Computed values

B2 RuTi, +2% strain applied along the [001] axis by DFT-PBEsol → ρ 8.670 g cm⁻³, average nearest-neighbor distance ⟨d_NN⟩ 2.646 Å, shortest Ru–neighbor distance in the first coordination shell 2.646 Å, longest Ru–X distance (X = first-shell neighbor) 2.646 Å, mean strain normal to the load axis -0.483 %
wurtzite MgTe, -0.5% biaxial strain parallel to (0001) by PET-OMat-S (machine-learned potential) → atomic volume 34.3 Å³/atom; vs experiment: unstrained MgTe (P63mc): volume 32.42 Å³/atom (diffraction)
AlBSb2 (space group R3m) by PBE+D3 → density of states within about 0.2 eV of the Fermi energy 0.038 states/eV per atom
β-NaFeO2-type GeN2Zn by DFT-PBEsol → lowest optical phonon frequency at Γ (imaginary shown as negative) 125.7 cm^-1, average high-frequency dielectric constant 6.013, zero-frequency electronic refractive index (directional average) 2.452; vs experiment: GeN2Zn (Pna21): refractive index 2.34 (film, at 632.8 nm, in the basal plane, TM guided mode, assumed to be n_y)
AgAl3 (space group Pm-3m) by WC → atomic volume 16.6 Å³/atom
NbS2Te2W, freestanding sheet by DFT-PBEsol → calculated bandgap 0.00 eV
Al4NiRhRu2 (space group R-3m), -3% strain applied along the [0001] axis by PET-OMat-S (machine-learned potential) → atomic volume 12.9 Å³/atom
CrF3O3V2 (space group P2_1) by PBE+U → lattice parameter a 4.693 Å, unit-cell edge length b 4.716 Å, unit cell dimension c 9.335 Å, β (conventional cell) 90.50 deg
AlCuTi2 (space group P4/mmm) by PET-OMat-S (machine-learned potential) → ΔE_f -0.24 eV/atom
BN (space group F-43m) by r²SCAN+D3(BJ) → CBM effective mass 0.37 m0
Hg6S2SeTe3 (space group P31m), (10-10) plane strained biaxially by -2.25%, remaining dimensions unchanged by DFT-PBEsol (remark: doubtful: the gap is so narrow that the bands may be crossed or inverted) → calculated bandgap 0.03 eV
S4Se4SiSn3 (space group P-3m1) by PET-OMAD-S+D3(BJ) (machine-learned potential) → bulk modulus 44 GPa
alpha-O6Pb3S by rev-vdW-DF2 → lattice parameter a 7.174 Å, unit-cell edge length b 5.812 Å, unit cell dimension c 8.138 Å, ρ 7.530 g cm⁻³, average nearest-neighbor distance ⟨d_NN⟩ 1.879 Å, β (conventional cell) 103.0 deg; vs experiment: a = 7.168, b = 5.771, c = 8.036 Å (diffraction, on the paper's own axes), density 7.6 g/cm³ (β, monoclinic)
SeTeW, freestanding sheet, under an in-plane biaxial strain of +0.5% by r²SCAN+rVV10 (remark: doubtful) → electron affinity (EA) 3.95 eV
NbO5Ta (space group P2/m) by PBEsol+U → atomic volume 12.3 Å³/atom
MoNa2O6Re (space group R-3), [1-100]–[0001] shear strain: +3.6% by r²SCAN+rVV10 → calculated bandgap 0.00 eV